First-principles data

We ran r²SCAN on ordered Ge₀.₂₅Sn₀.₇₅O₂ in C2/m and found that its incompressibility is 215 GPa.

When Sn₂GeSi₃N₈ in Pm is calculated with PET-OMAD-S (machine-learned potential), the incompressibility is 164 GPa.

When NbPb₂AlO₆ in I4mm (Amm2 chemical order, 100% hetero-pairs) is calculated with PBE, the incompressibility is 169 GPa.

When PdLuGe in P6₃mc is calculated with PET-MAD-S 1.6 (machine-learned potential), the incompressibility is 106 GPa.

We ran PBEsol on PtLi₂O₂ in Immm (fixed Li₂NiO₂ cell) and found that its incompressibility is 158 GPa.

We ran MACE-MPA-0 (machine-learned potential) on Al₅Nb₃ in Pmmm and found that its incompressibility is 155 GPa.

When LuS (lutetium monosulfide) in F-43m is calculated with PBE+D3, the incompressibility is 68 GPa.

When TaN (phase not stated) is measured, the bulk modulus is 288 GPa. We ran PET-MAD-S 1.6 (machine-learned potential) on TaN (tantalum mononitride) in P6₃/mmc and found that its incompressibility is 290 GPa.

In the lab, unstrained CoAl (Pm-3m) shows a bulk modulus of 162 GPa. When CoAl (cobalt monoaluminide) in Pm-3m (fixed RhAl cell) is calculated with MACE-MPA-0 (machine-learned potential), the incompressibility is 75 GPa.

We ran r²SCAN on AlTlSb₂ in P-4m2 and found that its incompressibility is 44 GPa.

When PbBaF₄ in R-3m is calculated with SevenNet-l3i5 (machine-learned potential), the incompressibility is 62 GPa.

When Ni₃PdGe₂Si₂ in Pm is calculated with MACE-MPA-0 (machine-learned potential), the incompressibility is 140 GPa.

When CoSi (P213) is measured, the bulk modulus is 207 GPa. When CsCl-type cobalt monosilicide in Pm-3m is calculated with r²SCAN, the incompressibility is 219 GPa.

When rock-salt YBi in Fm-3m is calculated with PET-OMat-S (machine-learned potential), the incompressibility is 51 GPa.

When GaBSb₂ in P3m1 is calculated with PET-OMAD-S (machine-learned potential), the incompressibility is 68 GPa.

Experiment gives FeS2 (Pnnm) a bulk modulus of 146.5 GPa (marcasite, 298 K, DAC XRD compression). We ran PBE on marcasite iron disulphide in Pnnm and found that its incompressibility is 148 GPa.